BaAu5 [P6/mmm] by DFT-r2SCAN -> density 13.90 g/cm³, mean distance to the nearest neighbour 2.907 Å, lattice constant a 5.881 Å, lattice constant c 4.476 Å, mean distance from Au to its 6 nearest neighbours 2.835 Å [experiment: a = 5.69, c = 4.542 Å (diffraction)]
BaRhIrAl2 [I-4m2] by DFT-r2SCAN -> density 7.689 g/cm³, mean distance to the nearest neighbour 2.659 Å, lattice constant a 4.440 Å, lattice constant c 10.66 Å, mean distance from the Al site to its 4 nearest neighbours 2.457 Å
HfMoGe2 [No. 166] by DFT-r2SCAN -> density 9.608 g/cm³, mean distance to the nearest neighbour 2.600 Å, lattice constant a 3.689 Å, lattice constant c 18.47 Å, mean distance from the Mo site to its 6 nearest neighbours 2.571 Å
Ga3As2Sb [No. 31] by DFT-r2SCAN -> density 5.394 g/cm³, mean distance to the nearest neighbour 2.481 Å, lattice constant a 4.123 Å, lattice constant b 12.39 Å, lattice constant c 5.795 Å, mean distance from the Ga site to its 4 nearest neighbours 2.523 Å